Calculated properties

Compound; Space group; Case; measured; Theory; Result
Ti3Sn; Pm-3m; +0.5% uniaxial strain along [111]; -; HSE06; frequency of the lowest Γ-point optical mode (negative values denote imaginary frequencies) 124.8 cm-1
Cs₄HCl₂Br; P2/m, #10; -; -; r2SCAN+D4; "frequency of the lowest Γ-point optical mode (negative values denote imaginary frequencies) 25.23 cm-1; ⟨ε∞⟩ 2.457; long-wavelength index of refraction (isotropic average) 1.568"
fluorite cerium dioxide; -; -; electronic permittivity 5.31 (fluorite), refractive index 2.2 (cubic, at 5000 nm); LDA+U; "frequency of the lowest Γ-point optical mode (negative values denote imaginary frequencies) 308.9 cm-1; ⟨ε∞⟩ 6.583; long-wavelength index of refraction (isotropic average) 2.566; optical anisotropy Δn (ne − no) 0.000"
BeZnSe₂; Pmn2₁, #31; -; -; PBEsol; "frequency of the lowest Γ-point optical mode (negative values denote imaginary frequencies) 65.34 cm-1; lattice thermal conductivity at 300 K, averaged over x, y and z 18.10 W m⁻¹ K⁻¹; isotopically pure lattice thermal conductivity κ_pure at 300 K, averaged over x, y and z 19.45 W m⁻¹ K⁻¹"
MgPtCuTl; F-43m, #216; -; -; HSE06; frequency of the lowest Γ-point optical mode (negative values denote imaginary frequencies) 74.95 cm-1
CaCu₄As₂; R-3m, #166; shear strain of +2.25% between the [0001] and [1-100] directions; -; PBEsol; frequency of the lowest Γ-point optical mode (negative values denote imaginary frequencies) 67.53 cm-1
Ni2AuSn; Fm-3m; -; -; GAM; frequency of the lowest Γ-point optical mode (negative values denote imaginary frequencies) 142.5 cm-1
calcite-type zinc carbonate; -; -; thermal conductivity 3.47 W/(m K) (polycrystal, 308 K, Birch-type apparatus on machined disks), thermal conductivity 2.56 W/(m K) (smithsonite, 298 K); PBEsol; "frequency of the lowest Γ-point optical mode (negative values denote imaginary frequencies) 145.9 cm-1; lattice thermal conductivity at 300 K, averaged over x, y and z 4.804 W m⁻¹ K⁻¹; κL perpendicular to c at 300 K 4.724 W m⁻¹ K⁻¹; lattice thermal conductivity in the c direction at 300 K 4.962 W m⁻¹ K⁻¹; isotopically pure lattice thermal conductivity κ_pure at 300 K, averaged over x, y and z 4.872 W m⁻¹ K⁻¹"